DFT results

compound, space group, case, functional, remark, result, observed
Sr2CaO3, "P-3m1, No. 164", +2.4% (0001) biaxial strain, DFT (PBE), without LO-TO splitting, maximum zone-center phonon frequency (no LO-TO splitting) 433 cm^-1, -
Nb2ZrC, "P63/mmc, No. 194", -, PET-OMat-S (machine-learned potential), without LO-TO splitting, maximum zone-center phonon frequency (no LO-TO splitting) 587 cm^-1, -
Zn8S5Se3, "P3m1, No. 156", -, PET-OMat-S (machine-learned potential), -, E_f -0.8 eV/atom, -
TiSn2S3Se3, "P3m1, No. 156", -0.75% (0001) biaxial strain, PET-OMat-S+D3(BJ) (machine-learned potential), -, volume 23 Å³/atom, -
SnSi5C6, "P3m1, No. 156", -4.5% [0001] uniaxial strain, r²SCAN+D3(BJ)-ATM, -, calculated E_g 1.1 eV, -
Bi2Sb4Te9, -, "two-dimensional structure, biaxial strain ε_∥ = -1%", HSE06@PBE, -, calculated lowest direct bandgap 1.353 eV, -
manganese disulfide, "Pnnm, No. 58", -, DFT (PBEsol), -, electronic density of states near the Fermi level (within about 0.2 eV) 0.270 states/eV per atom; max. atomic spin moment m_s 1.102 Bohr magnetons, "MnS2 (pyrite, Pa-3): ordered moment = 5 μB (for Mn)"
Cr6Co16Si7, "I4/mmm, No. 139", -, DFT (PBE), -, net spin moment 0.0 Bohr magnetons per atom, -
Sr2TiNbO6, "P4/mmm, No. 123", -0.8% (110) biaxial strain, WC, -, electronic density of states near the Fermi level (within about 0.2 eV) 0.205 states/eV per atom; strain energy 2.201 meV/atom; average in-plane stress (tensile positive) -3.561 GPa, -
cubic hafnium oxide, "Fm-3m, No. 225", -, SevenNet-0 (machine-learned potential), -, "Hill shear modulus 105.7 GPa; isotropic Young's modulus in the Voigt–Reuss–Hill (VRH) scheme 276.3 GPa; energy relative to the Pca21 phase 60.11 meV/atom; ν (Hill average) 0.307; speed of sound (longitudinal, polycrystalline) 5.958 km/s; S-wave velocity of the polycrystalline material 3.143 km/s", "HfO2 (P21/c): shear modulus = 109.2 GPa (powder, sonic resonance at room temperature); HfO2 (monoclinic, P21/c): Young's modulus = 240 GPa (298 K); HfO2 (phase not stated): Poisson's ratio = 0.25 (bulk value)"
YC3O6H3, "R3m, No. 160", using the NdC3O6H3 cell parameters, DFT (PBEsol), -, nearest-neighbor distance averaged over all atoms 1.285 Å; Y-site bond length averaged over the 9 nearest neighbours 2.491 Å, -
GeSi2, "Imma, No. 74", pressure: 1.5 GPa, DFT (PBEsol), -, direction-averaged hole mass m_h (harmonic mean) 0.175 mₑ, -